Compound & Space group & System & Theory & Remark & Result & observed \\
\hline
Pb6SeS5 & C2/m & Bi substituting for Pb (site 1 of 2), 5.56% Bi & GGA-PBE & - & lattice parameter a 7.416 Å; unit-cell edge length b 12.79 Å; lattice constant c 7.419 Å; mean distance between the dopant and its 6 nearest neighbours 2.909 Å; ΔV/V (per-atom volumes) -0.065 % & - \\
L12 PtNi$_{3}$ & - & Zn$_{\mathrm{Pt}}$ center, 1 in 8 & GGA-PBE & - & density of states within about 0.4 eV of the Fermi energy 1.501 states/eV per atom; spin polarization around the Fermi energy -52.51 %; total spin moment m$_{s}$ of the cell 16.9 μB; highest spin moment of any atom 0.634 μB & - \\
tetragonal hafnium(IV) oxide & - & (101)-oriented surface, 8.8 Å film & r²SCAN & - & conduction band minimum below the vacuum level 2.33 eV & HfO2 (phase not stated): electron affinity = 2.7 eV \\
CsOs$_{2}$O$_{6}$ & I4$_{1}$/amd, #141 & H$_{\mathrm{O}}$ center, 1 in 24 & PBE+rVV10L & - & density of states within about 0.4 eV of the Fermi energy 0.561 states/eV per atom & - \\
RuPdSi$_{4}$ & R$\bar{3}$m, #166 & neutral V$_{\mathrm{Ru}}$ center, 24-atom cell, from the pure elements & PET-OMat-S (machine-learned potential) & - & E$_{form}$ 1.74 eV & - \\
Ta$_{3}$CN$_{2}$ & Amm2, #38 & - & GGA-PBE & - & lattice parameter a 2.935 Å; unit-cell edge length b 9.232 Å; lattice constant c 5.222 Å; ρ 13.68 g/cm^3; mean NN distance 2.103 Å; minimum interatomic distance 2.050 Å & - \\
Ga$_{3}$Al$_{3}$N$_{5}$P & P3m1, #156 & - & r²SCAN & - & density of states within about 0.4 eV of the Fermi energy 0.040 states/eV per atom & - \\
barium monosulfide (BaS) & P6$_{3}$/mmc, #194 & (11$\bar{2}$0)-oriented surface, 8.7 Å film & HSE06@PBE & - & IP 4.80 eV & BaS (cubic, Fm-3m): ionisation energy = 4.9 eV (298 K, photoelectric threshold) \\
beta-trigermanium tetranitride & - & (0001)-oriented surface, 6.2 Å film & r²SCAN & doubtful: it includes the strain energy of another functional's geometry & E$_{surf}$ 2.17 J m⁻² & - \\
TiNbGe$_{4}$ & F222, #22 & (110)-oriented surface, 6.5 Å film & DFT-LDA & - & vacuum work function 4.61 eV & - \\
Mo4SSe7 & P3m1 & W substituting for Mo (site 2 of 4), 1 in 12 & r²SCAN+D3(BJ) & - & calculated largest energy gap near the Fermi level 0.678 eV; calculated energy of the lowest unoccupied state relative to the highest occupied state 0.678 eV & - \\
rock-salt ScN & Fm-3m & - & GGA-PBEsol & - & volume per atom 11.1 Å³ per atom & volume = 10.94 Å³/atom (diffraction) \\
TiV$_{3}$O$_{8}$ & P2/m, #10 & - & r²SCAN+rVV10 & - & density of states within about 0.4 eV of the Fermi energy 0.398 states/eV per atom; spin polarization around the Fermi energy 99.69 %; highest spin moment of any atom 1.283 μB & - \\
Ni2Ge & P63/mmc & (11-20) surface, 4.0 Å film & PW91 & doubtful: it includes the strain energy of another functional's geometry & E$_{surf}$ 1.38 J m⁻² & - \\
K$_{2}$TiWO$_{6}$ & Amm2, #38 & - & GGA-PBEsol & doubtful: the average over energy may be far from the value at the Fermi level itself, and can even change the other way & density of states within about 0.4 eV of the Fermi energy 0.043 states/eV per atom & - \\
Ag$_{2}$As$_{2}$S$_{3}$Te$_{2}$Se & Cm, #8 & - & PET-OMat-S (machine-learned potential) & - & formation energy per atom 0.02 eV/atom & - \\